Within DFT (PBE), SrCo$_2$O$_3$ (Cmmm) is found to have an a-axis lattice constant of 3.835 Å, a b-axis lattice constant of 11.40 Å, a c lattice constant of 3.684 Å, a crystal density of 5.226 g cm⁻³, a mean nearest-neighbour (NN) spacing of 1.998 Å and a minimum first-shell distance around Co of 1.850 Å.

Cr$_2$GeO$_4$F$_2$ (Pnma) was studied in r2SCAN+rVV10 (remark: not the ground state), where its CBM effective mass equals 1.42 mₑ.

In the lab, unstrained NiFe (alloy, Fm-3m) shows a saturation moment per atom of 1.64 μB (magnetic induction). L10 NiFe (-0.5% (001) biaxial strain) was studied in DFT (r2SCAN), where its net spin moment equals 1.7 μ_B/atom.

Within DFT (PBE), AgHZnP2O7 (P-1) is found to have a theoretical bandgap energy of 2.6 eV.

RuNiCu2 (R3m) was studied in MACE-MPA-0 (machine-learned potential), where its min. optical phonon freq. at Γ (imag. as negative) equals 84.77 cm^-1.

KYPt$_2$P$_2$ (Pmm2) was studied in DFT (PBE), where its formation energy per atom equals -0.9 eV atom⁻¹.

Within DFT (PBEsol), HfZrTi$_2$S$_8$ (Pm) (-1.2% (001) biaxial strain) (remark: doubtful) is found to have a CBM effective mass of 0.39 mₑ.

Within DFT (PBEsol), ReWMo$_2$O$_{12}$ (I4mm) (under uniaxial strain of +1.2% in the [001] direction) is found to have an atomic volume of 14 Å3/atom.